DFT results

Compound  Symmetry  System  Theory  Remark  Result  observed
cubic YCu  No. 221  -  MACE-MPA-0 (a learned potential that was trained on PBE), at its own relaxed structure and not DFT's  -  enthalpy of formation -0.2 eV/atom  formation enthalpy -39 kJ/mol, or -0.2 eV/atom
MnP-type PdGe  -  -  PBE+D3  -  enthalpy of formation -0.5 eV/atom  -
trippkeite (CuAs2O4)  -  -  DFT-PBE  -  Cu spin magnetic moment ms 0.61 Bohr magnetons  -
KV2O4(IO3)3  Ima2  -  r²SCAN+rVV10  -  lattice parameter along the a axis 13.766 angstrom; b-axis length 10.113 angstrom; unit-cell parameter c 7.941 angstrom  a = 14.136, b = 10.201, c = 8.064 Å (293 K, diffraction, on the paper's own axes)
rhombohedral AgBiP2Se6  No. 148  at the r2SCAN+rVV10 geometry  CAM-B3LYP  -  theoretical energy gap 4.4 eV  band gap 1.6 eV (an indirect gap, at 20 K, by optical transmission, on a thin flake)
K  Im-3m  -  BLYP  -  lattice parameter along the a axis 5.328 angstrom  a = 5.321 Å (cI2, 298 K)
rhombohedral BiFeO3  R3c  -  RPBE  -  enthalpy of formation -1.1 eV/atom  -
D024 HfPd3  P63/mmc  -  DFT-PBEsol  -  volume 15 Å^3/atom  volume 15.57 Å³/atom (diffraction)
triclinic Fe2B2O5  No. 2  -  r²SCANh  -  volume 10 Å^3/atom  -
Gd4GaSbS9  Aea2  -  revPBE+D3  -  Gd spin magnetic moment ms 6.88 Bohr magnetons  -
PdCrO2  R-3m  -  vdW-DF3-opt2  -  elastic constant C33 520 GPa; elastic constant C44 48.9 GPa; elastic constant C66 58.9 GPa  -
CdCl2-type MnCl2  -  -  r²SCAN+U+rVV10  in its own antiferromagnetic order  net magnetization 0.0 μB/atom  -
hexagonal perovskite Ba5Nb4O15  -  -  optB86b-vdW  -  volume 14 Å^3/atom  volume 14.28 Å³/atom (298 K, diffraction)
L12 CrPt3  -  -  HSE06, corrected for spin-orbit coupling  -  enthalpy of formation -0.3 eV/atom  -
fluorite ThO2  -  -  DFT-HSE06  -  volume 15 Å^3/atom  volume 14.63 Å³/atom (diffraction)
tetragonal Mo2N  No. 141  -  DFT-PBE  -  K0 292 GPa  Mo2N (phase not stated): bulk modulus 301 GPa